First-principles data

| Formula | Space group | Case | Method | Remark | Result | observed |
|---|---|---|---|---|---|---|
| SrTiO3 (perovskite, 8 f.u.) with Ti-for-Sr substitution (×1) and Sr vacancy (×1) | - | most stable configuration found, fully relaxed, P1 symmetry, pseudocubic a ≤ b ≤ c | PBEsol | not checked against measurements; functionals give different space groups; the cell is polar, so this may be a frozen ferroelectric's response; omits the quantum motion that keeps real SrTiO3 non-polar; includes local shifts around the defects | formal-charge ionic polarization 48.1 μC cm⁻² | - |
| amorphous InGaZnO4 with a low mass density of 5.53 g cm⁻³ | - | In atom (with a share of the trapped electrons; neighbours O at 2.15, 2.17, 2.18 and 2.52 Å; nearest metal In at 2.77 Å; 2.07 Å from the defect) at an O vacancy holding one H (charge -1; as H on metal; the missing O was bonded to 2 In and 1 Ga; nearest metals In at 1.4 Å, In at 2.1 Å, Ga at 2.7 Å, Ga at 3.2 Å and Zn at 3.2 Å) | r2SCAN | a learned potential made the glass; it may ionize in a larger cell; metals trap two of the electrons, and in HSE06 such forms are almost never as stable as charge +1 | additional s electron count in the atom's sphere compared with its defect-free value 0.17 | - |
| monoclinic ZrO2 | P21/c | Al on Zr's site | r2SCAN | - | net atomic charge of Al from Bader analysis, defect charge state +1 2.60 e; net atomic charge of Al from Bader analysis, defect charge state -1 2.59 e | - |
| the reaction CFO* → CO* + F* on Mo(110) | - | - | harmonic transition-state theory on rev-vdW-DF2 | this method missed its lab check on barriers | log10 of the forward rate coefficient in s⁻¹ at 200 °C 11.0; log10 of the forward rate coefficient in s⁻¹ at 300 °C 11.3; log10 of the forward rate coefficient in s⁻¹ at 400 °C 11.5; log10 k_b (s⁻¹ per site, unit coverages) at 300 °C -1.1 | - |
| beta-Ga2O3 | C2/m, monoclinic | carbon in an interstitial position, defect charge of +2 | r2SCAN | - | net Bader charge of one oxygen atom located 3.8 Å from the centre of the defect -1.30 e; net Bader charge of one gallium atom located 3.8 Å from the centre of the defect 1.96 e | - |
| Si-site Ti at the coherently matched interface of TiSi2(001) (C54 structure) with SiO2(0001) (α-quartz, O termination) | - | substituting on the most compressed Si site, one antisite atom per 0.59 nm², matched at 1:1 surface cells, rotated by 0.1°, SiO2 strained by -2.9% and -3.4%, with a the shortest axis and c the longest | r2SCAN | not checked against measurements; an idealized interface, with no sites tried inside the SiO2; the antisite atom relaxes over 1 Å off that site | energy of the segregated solute minus that of the solute on a substitutional site in bulk TiSi2 -2.28 eV | - |
| single Ta dopant replacing a host atom 3.1 Å under the W(100) surface | - | - | RPBE on rescaled rev-vdW-DF2 geometries | the same calculation in rev-vdW-DF2 missed its lab check on pure metals | substitution energy E_sub (Ta on the W site, elemental solid reference states) -0.42 eV; segregation energy E_seg with respect to the same type of site at a depth of 4.6 Å (negative if this site is favoured) -0.16 eV | - |
| amorphous SiO2 surface bearing 4.1 OH groups per nm² | - | reaction O-H* + SnCl4 → O-SnCl3* + HCl, surface cell area 1.45 nm² | HSE06-D3(BJ)//r2SCAN+rVV10 | not checked against measurements; one patch of a glass that a learned potential made; the slab has a lower form | reaction energy from the separated reactants to the adsorbed products -0.08 eV; overall energy change of reaction from isolated reactants to isolated products 0.22 eV; energy cost of desorbing the volatile by-product 0.31 eV | - |
| amorphous In-Zn oxide (In:Zn = 1:5) | - | O atom (neighbours Zn at 1.92 Å (which has 5 O), Zn at 1.93 Å (4 O), Zn at 1.95 Å (4 O), Zn at 2.06 Å (5 O)), defect-free, quenched sample 1 | LAK ΔSCF on r2SCAN geometries | not checked against measurements; a learned potential made the glass | O 1s XPS binding energy shift vs. the mean over O atoms in the defect-free film -0.56 eV | - |
| Mo(PF3)3 adsorbed on Si-terminated tetragonal MoSi2(112) | - | - | optB88-vdW//rev-vdW-DF2 | the same calculation in rev-vdW-DF2 missed its lab check | ΔE_form (ref. Mo(s), HF(g), PH3(g), H2(g)) -7.81 eV | - |
| MgAl2O4 spinel | Fd-3m, cubic | carbon incorporated on the oxygen sublattice, each chemical potential set to the energy per atom of the pure element | r2SCAN with HSE06 band edges | not checked against measurements | formation energy for E_F in the middle of the band gap 10.29 eV; lowest-formation-energy charge state at midgap 0.00 e | - |
| CaGa2 | P63/mmc | - | r2SCAN | - | lattice parameter along the a axis 4.444 angstrom; lattice constant c 7.363 angstrom | a = 4.471, c = 7.392 Å (Guinier powder XRD) |